DFT results

Pb2HgZnTe4 in Pmm2 / DFT (PBEsol) / mean atomic volume 37.9 A^3/atom
YSc3Al4Si4 in Cm / DFT (PBEsol) / minimum optical phonon frequency ω_min at the Γ point (imaginary modes negative) 141.7 cm⁻¹
PtTe5 in P-1, No. 2 / PET-OMat-S (machine-learned potential) (remark: doubtful) / mean atomic volume 30.0 A^3/atom
K2YBiS4 in P2/m, No. 10, +1.5% uniaxial strain along [100] / mTASK / computed smallest valence-to-conduction band gap at the same k-point 3.638 eV
GaScN2 in C2/m, No. 12 / DFT (r2SCAN) / minimum optical phonon frequency ω_min at the Γ point (imaginary modes negative) -32.96 cm⁻¹
CrSi2 in I4/mmm, No. 139 / RPA@r2SCAN / formation energy per atom -0.27 eV per atom; vs expt.: CrSi2 (P6222): formation enthalpy -23.1 kcal/mol (298 K)
SrHgO2 in P6_3/mmc, No. 194 / DFT (PBEsol) / formation energy per atom -1.75 eV per atom
TiRh2Li in P4/mmm / DFT (PBEsol) / minimum optical phonon frequency ω_min at the Γ point (imaginary modes negative) 132.9 cm⁻¹ / phonon contribution to the basal-plane electrical resistivity at room temperature 6.553 μΩ cm / phonon-limited resistivity along the c axis at room temperature 6.167 μΩ cm / electron-phonon coupling constant λ 0.176 / electron mean free path λ (300 K) 17.77 nm
Nb2PtAu in Cmmm, No. 65 / OFR2 / DOS within ~0.2 eV of EF 0.625 states/eV per atom / ⟨vF⟩ 5.125 10⁵ m/s
LiInO2 in I41/amd / SCAN+rVV10 / mean atomic volume 10.7 A^3/atom
SrPdSi3 in I4mm, No. 107 / RPA@r2SCAN (remark: doubtful: it includes the strain energy of another functional's geometry) / formation energy per atom -0.48 eV per atom
Sn3O4 in P2_1/c, No. 14 / r2SCAN+rVV10 (remark: without LO-TO splitting) / highest Γ-point phonon frequency 722 cm⁻¹; vs expt.: Sn3O4 (monoclinic, P21/c): highest zone-centre phonon 700 cm⁻¹ (film, 295 K, Raman)